orthorhombic IrCuF$_8$ [Imm2, #44] / DFT-PBEsol / a-axis lattice constant 6.400 Å / unit-cell parameter b 7.456 Å / unit-cell parameter c 5.581 Å / D$_{calc}$ 5.085 g/cm^3 / mean distance to the closest neighbouring atom 1.841 Å / smallest first-neighbour distance of iridium 1.859 Å
monoclinic ordered Hf$_{0.5}$Ti$_{0.5}$O$_2$ [C2, #5], +1% biaxial strain in the (001) plane / DFT-PBEsol / a-axis lattice constant 5.542 Å / unit-cell parameter b 5.549 Å / unit-cell parameter c 5.631 Å / D$_{calc}$ 6.349 g/cm^3 / mean distance to the closest neighbouring atom 1.928 Å / smallest first-neighbour distance of titanium 1.873 Å; vs lab value: unstrained Hf0.5Ti0.5O2 (Pbcn): density 7.21 g/cm³
GaAlAsSb [P3m1] / DFT-PBE / a-axis lattice constant 4.210 Å / unit-cell parameter c 6.950 Å / D$_{calc}$ 4.566 g/cm^3 / mean distance to the closest neighbouring atom 2.545 Å / smallest first-neighbour distance of aluminum 2.544 Å / longest Al–X distance (X = first-shell neighbor) 2.703 Å
SmNi₂Zn₂ [#129] / DFT-PBE / a-axis lattice constant 3.934 Å / unit-cell parameter c 10.69 Å
SnPtS$_4$, atomically thin sheet / DFT-PBEsol / a-axis lattice constant 3.592 Å / unit-cell parameter b 6.205 Å / mean distance to the closest neighbouring atom 2.413 Å / geometric thickness (center to center of the outermost atoms) 2.799 Å
NbW3S8, sheet / DFT-PBEsol / a-axis lattice constant 3.195 Å / unit-cell parameter b 11.07 Å / mean distance to the closest neighbouring atom 2.401 Å / geometric thickness (center to center of the outermost atoms) 3.132 Å / smallest first-neighbour distance of niobium 2.431 Å / longest Nb–X distance (X = first-shell neighbor) 2.467 Å
gamma-gallium(II) selenide, -0.75% biaxial strain in the (0001) plane / PBE+D3(BJ) / a-axis lattice constant 3.751 Å / unit-cell parameter c 23.91 Å / D$_{calc}$ 5.083 g/cm^3 / mean distance to the closest neighbouring atom 2.462 Å / smallest first-neighbour distance of selenium 2.474 Å / longest Se–X distance (X = first-shell neighbor) 2.475 Å; vs lab value: unstrained GaSe (hexagonal): density 5.03 g/cm³ (300 K); unstrained GaSe (rhombohedral, 12 atoms per hexagonal cell, R3m): a = 3.75, c = 23.91 Å (Se-rich, 52 to 53.5 at.% Se)
trigonal ordered Mg$_{0.5}$Zn$_{0.5}$Te [P3m1, #156], +4.5% biaxial strain in the (11-20) plane / DFT-PBEsol / a-axis lattice constant 4.515 Å / unit-cell parameter c 7.631 Å / D$_{calc}$ 4.428 g/cm^3 / mean distance to the closest neighbouring atom 2.718 Å / smallest first-neighbour distance of zinc 2.694 Å / longest Zn–X distance (X = first-shell neighbor) 2.760 Å
Hf2Au3Ga3 [Amm2] / DFT-PBEsol / a-axis lattice constant 4.629 Å / unit-cell parameter b 5.937 Å / unit-cell parameter c 9.987 Å / D$_{calc}$ 14.00 g/cm^3 / mean distance to the closest neighbouring atom 2.810 Å / smallest first-neighbour distance of gallium 2.803 Å
trigonal ordered GaTe$_{0.5}$Se$_{0.5}$ [P3m1, #156], at 4 GPa / PBE+D3(BJ) / a-axis lattice constant 3.840 Å / unit-cell parameter c 30.86 Å / D$_{calc}$ 5.832 g/cm^3 / mean distance to the closest neighbouring atom 2.473 Å / smallest first-neighbour distance of gallium 2.393 Å / longest Ga–X distance (X = first-shell neighbor) 2.603 Å
CoNiSi4 [R-3m], +1% biaxial strain in the (10-10) plane / DFT-PBEsol / a-axis lattice constant 3.755 Å / unit-cell parameter c 37.44 Å / D$_{calc}$ 4.967 g/cm^3 / mean distance to the closest neighbouring atom 2.288 Å / smallest first-neighbour distance of cobalt 2.262 Å / longest Co–X distance (X = first-shell neighbor) 2.332 Å
monoclinic PtNi$_2$ [P2/m, #10], +1% biaxial strain in the (001) plane / DFT-PBEsol / a-axis lattice constant 4.442 Å / unit-cell parameter b 2.661 Å / unit-cell parameter c 6.230 Å / D$_{calc}$ 14.10 g/cm^3 / mean distance to the closest neighbouring atom 2.516 Å / smallest first-neighbour distance of nickel 2.504 Å
rhombohedral Zr$_2$Fe$_2$AsI [R3m, #160], at 2.5 GPa / DFT-PBE / a-axis lattice constant 4.197 Å / unit-cell parameter c 20.72 Å / D$_{calc}$ 7.818 g/cm^3 / mean distance to the closest neighbouring atom 2.517 Å / smallest first-neighbour distance of iodine 2.583 Å / longest I–X distance (X = first-shell neighbor) 2.605 Å
LaIr3 [R-3m], -1.6% biaxial strain in the (0001) plane / DFT-PBEsol / a-axis lattice constant 5.260 Å / unit-cell parameter c 26.69 Å / D$_{calc}$ 16.72 g/cm^3 / mean distance to the closest neighbouring atom 2.733 Å / smallest first-neighbour distance of iridium 2.607 Å / longest Ir–X distance (X = first-shell neighbor) 2.756 Å; vs lab value: unstrained LaIr3 (rhombohedral PuNi3 type, R-3m): a = 5.32, c = 26.34 Å (hexagonal setting, diffraction)
tetragonal BFN [P4/mmm, #123], +2.4% uniaxial strain along [001] / DFT-r2SCAN (remark: not the ground state) / a-axis lattice constant 4.012 Å / unit-cell parameter c 8.466 Å / D$_{calc}$ 6.329 g/cm^3 / mean distance to the closest neighbouring atom 2.154 Å / smallest first-neighbour distance of niobium 1.976 Å / longest Nb–X distance (X = first-shell neighbor) 2.006 Å
trigonal CoCuIn [P3m1, #156], +1% biaxial strain in the (0001) plane / DFT (LDA) / a-axis lattice constant 4.235 Å / unit-cell parameter c 5.171 Å / D$_{calc}$ 9.810 g/cm^3 / mean distance to the closest neighbouring atom 2.526 Å / smallest first-neighbour distance of cobalt 2.539 Å / longest Co–X distance (X = first-shell neighbor) 3.014 Å
hexagonal Ni$_3$Sb [P6$_3$/mmc, #194], +1.5% biaxial strain in the (0001) plane / DFT-PBEsol / a-axis lattice constant 5.300 Å / unit-cell parameter c 4.152 Å / D$_{calc}$ 9.794 g/cm^3 / mean distance to the closest neighbouring atom 2.566 Å / smallest first-neighbour distance of nickel 2.552 Å / longest Ni–X distance (X = first-shell neighbor) 2.728 Å
cubic cuprous selenide [Pn$\bar{3}$m, #224], at 3 GPa / DFT-PBEsol / a-axis lattice constant 5.072 Å / D$_{calc}$ 5.244 g/cm^3 / mean distance to the closest neighbouring atom 2.196 Å / smallest first-neighbour distance of selenium 2.196 Å / longest Se–X distance (X = first-shell neighbor) 2.196 Å / relative change in volume ΔV/V$_0$ -4.361 %; vs lab value: Cu2Se (monoclinic) at ambient pressure: density 6.84 g/cm³
WMoSe2Te2 [P3m1], +0.75% biaxial strain in the (0001) plane / PBE+D3(BJ) / a-axis lattice constant 3.412 Å / unit-cell parameter c 13.16 Å / D$_{calc}$ 8.671 g/cm^3 / mean distance to the closest neighbouring atom 2.605 Å / smallest first-neighbour distance of molybdenum 2.545 Å / longest Mo–X distance (X = first-shell neighbor) 2.715 Å
trigonal Cs$_4$PtPdC$_4$ [P$\bar{3}$m1, #164] / DFT-PBEsol / a-axis lattice constant 5.589 Å / unit-cell parameter c 10.45 Å / D$_{calc}$ 5.176 g/cm^3 / mean distance to the closest neighbouring atom 2.214 Å
GeBi2Te4, sheet / DFT-PBEsol / a-axis lattice constant 4.288 Å / mean distance to the closest neighbouring atom 3.005 Å / geometric thickness (center to center of the outermost atoms) 10.95 Å
orthorhombic Ni$_4$HfZrSi$_4$ [Cmmm, #65], +0.5% uniaxial strain along [010] / DFT-PBEsol / a-axis lattice constant 5.256 Å / unit-cell parameter b 9.661 Å / unit-cell parameter c 5.253 Å / D$_{calc}$ 7.679 g/cm^3 / mean distance to the closest neighbouring atom 2.370 Å / smallest first-neighbour distance of zirconium 2.868 Å
orthorhombic Sc$_3$V$_3$Bi$_2$ [Amm2, #38], at 2 GPa / DFT-PBE (remark: doubtful) / a-axis lattice constant 4.852 Å / unit-cell parameter b 6.145 Å / unit-cell parameter c 10.47 Å / D$_{calc}$ 7.508 g/cm^3 / mean distance to the closest neighbouring atom 2.754 Å / smallest first-neighbour distance of scandium 2.914 Å
rhombohedral ordered Hf$_{0.4}$Ti$_{0.6}$N [R$\bar{3}$m, #166], -1.5% uniaxial strain along [0001] / DFT-PBE / a-axis lattice constant 3.113 Å / unit-cell parameter c 37.16 Å / D$_{calc}$ 9.116 g/cm^3 / mean distance to the closest neighbouring atom 2.173 Å / smallest first-neighbour distance of titanium 2.144 Å / longest Ti–X distance (X = first-shell neighbor) 2.171 Å
A15 Nb3Pt [Pm-3n], at 6 GPa / DFT-PBEsol / a-axis lattice constant 5.083 Å / D$_{calc}$ 11.98 g/cm^3 / mean distance to the closest neighbouring atom 2.617 Å / smallest first-neighbour distance of platinum 2.842 Å / longest Pt–X distance (X = first-shell neighbor) 2.842 Å / relative change in volume ΔV/V$_0$ -2.509 %; vs lab value: Nb3Pt (Pm-3n) at ambient pressure: a = 5.153 Å, density 11.5 g/cm³
monoclinic Ag$_2$InGaTe$_4$ [C2, #5] / DFT-PBE / a-axis lattice constant 9.169 Å / unit-cell parameter b 12.68 Å / unit-cell parameter c 6.483 Å / D$_{calc}$ 5.674 g/cm^3 / mean distance to the closest neighbouring atom 2.736 Å
rhombohedral Y$_3$Pd$_4$ [R$\bar{3}$, #148], +1.5% uniaxial strain along [0001] / DFT-r2SCAN / a-axis lattice constant 13.14 Å / unit-cell parameter c 5.819 Å / D$_{calc}$ 7.929 g/cm^3 / mean distance to the closest neighbouring atom 2.852 Å / smallest first-neighbour distance of yttrium 2.845 Å / longest Y–X distance (X = first-shell neighbor) 3.471 Å
cubic Rb$_2$WCl$_6$ [Fm$\bar{3}$m, #225], at 0.5 GPa / DFT-PBE / a-axis lattice constant 10.06 Å / D$_{calc}$ 3.696 g/cm^3 / mean distance to the closest neighbouring atom 2.645 Å / smallest first-neighbour distance of chlorine 2.384 Å / longest Cl–X distance (X = first-shell neighbor) 2.384 Å / relative change in volume ΔV/V$_0$ -3.917 %; vs lab value: Rb2WCl6 (Fm-3m) at ambient pressure: a = 10.02 Å (synchrotron powder X-ray diffraction)
orthorhombic MnFe$_2$Pt$_4$Ni$_5$ [Pmm2, #25], -2% biaxial strain in the (100) plane / DFT (LDA) / a-axis lattice constant 3.709 Å / unit-cell parameter b 3.567 Å / unit-cell parameter c 10.76 Å / D$_{calc}$ 14.46 g/cm^3 / mean distance to the closest neighbouring atom 2.505 Å / smallest first-neighbour distance of iron 2.489 Å
tetragonal ordered In$_{0.5}$Al$_{0.5}$P [P$\bar{4}$m2, #115], +0.5% uniaxial strain along [001] / DFT-PBEsol / a-axis lattice constant 4.001 Å / unit-cell parameter c 5.693 Å / D$_{calc}$ 3.712 g/cm^3 / mean distance to the closest neighbouring atom 2.422 Å / smallest first-neighbour distance of aluminum 2.386 Å / longest Al–X distance (X = first-shell neighbor) 2.386 Å
Fe2P-type Pt2Ge [P-62m], +1.5% uniaxial strain along [1-100] / DFT-PBEsol / a-axis lattice constant 6.850 Å / unit-cell parameter c 3.408 Å / D$_{calc}$ 16.82 g/cm^3 / mean distance to the closest neighbouring atom 2.486 Å / smallest first-neighbour distance of platinum 2.433 Å / longest Pt–X distance (X = first-shell neighbor) 2.883 Å; vs lab value: unstrained Pt2Ge (C22, P-62m): a = 6.67, c = 3.52 Å
monoclinic HfZrN [Pm, #6] / DFT-r2SCAN / a-axis lattice constant 5.390 Å / unit-cell parameter b 3.269 Å / unit-cell parameter c 10.69 Å / D$_{calc}$ 10.00 g/cm^3 / mean distance to the closest neighbouring atom 2.237 Å / angle between the a and c axes of the conventional cell 90.60 deg